Computed values

ordered In₀.₂₅Al₀.₇₅As in No. 215, uniaxially strained by +2.25% along [001], zero transverse strain / PBE / lowest optical phonon at the zone centre (negative if imaginary) 70.79 cm⁻¹
hexagonal Laves phase NbFe₂, -1.5% isotropic strain within the (0001) plane / PBE (remark: doubtful) / net magnetic moment 0.15 μB/atom
ZrSnS4 in P-3m1 / PBE+D3(BJ) / volume 22.2 Å³/atom
Ga3Al2InN3P3 in P31m, +1.5% biaxial strain in the (11-20) plane / PBE / lattice constant a 6.227 Å / lattice constant c 6.009 Å / density 4.280 g/cm³ / mean distance to the nearest neighbour 2.100 Å / shortest distance from N to its first shell of neighbours 1.989 Å / longest distance from N to its first shell of neighbours 2.021 Å
HfNiGe₂ in No. 31, ε_[001] = +2.4%, uniaxial / PBEsol / longest distance from Hf to its first shell of neighbours 3.096 Å / mean transverse strain -0.577 %
Au2CuInSn in P3m1, -4.5% biaxial strain in the (11-20) plane, other dimensions held / revPBE / density of states within about 0.2 eV of the Fermi level 0.268 states/eV per atom
SnSi₂O₆ in No. 5, ε_[100] = +2%, uniaxial / LDA / volume 13.5 Å³/atom
GaSc₂BN₄ in No. 6, at the lattice parameters of GaAl₂BN₄ / r2SCAN / hole mass (harmonic mean over directions) 1.322 m_e
GaSc5N6 in P-6m2 / HSE06 / theoretical smallest direct gap 2.622 eV
IrCu in R-3m / PBEsol / lattice constant a 2.660 Å / lattice constant c 12.72 Å / density 16.35 g/cm³ / mean distance to the nearest neighbour 2.617 Å
ordered Si₀.₂₅Ge₀.₇₅O₂ in No. 71 / SevenNet-l3i5 (machine-learned potential) / volume 9.3 Å³/atom
NaNbS2 in P63/mmc, -0.75% biaxial strain in the (0001) plane / PET-MAD-S 1.6 (machine-learned potential) / volume 17.7 Å³/atom; vs observed: unstrained NaNbS2 (P63/mmc): volume = 17.81 Å³/atom (diffraction)
Zr₃Cu₄Si₂ in No. 189 / SevenNet-0 (machine-learned potential) / formation energy -0.53 eV/atom
Mn₃Al in No. 225 / MS2 (remark: not the ground state) / net magnetic moment 1.00 μB/atom
perovskite LaScO₃, ε_[100] = +1.5%, uniaxial / AM05 / theoretical band gap 4.00 eV; vs observed: unstrained LaScO3 (Pnma): band gap = 6.0 eV (onset of optical conductivity)
HfVTi₂O₈ in No. 89, at the lattice parameters of HfZrTi₂O₈ / PBE / largest spin moment on one atom 1.082 μB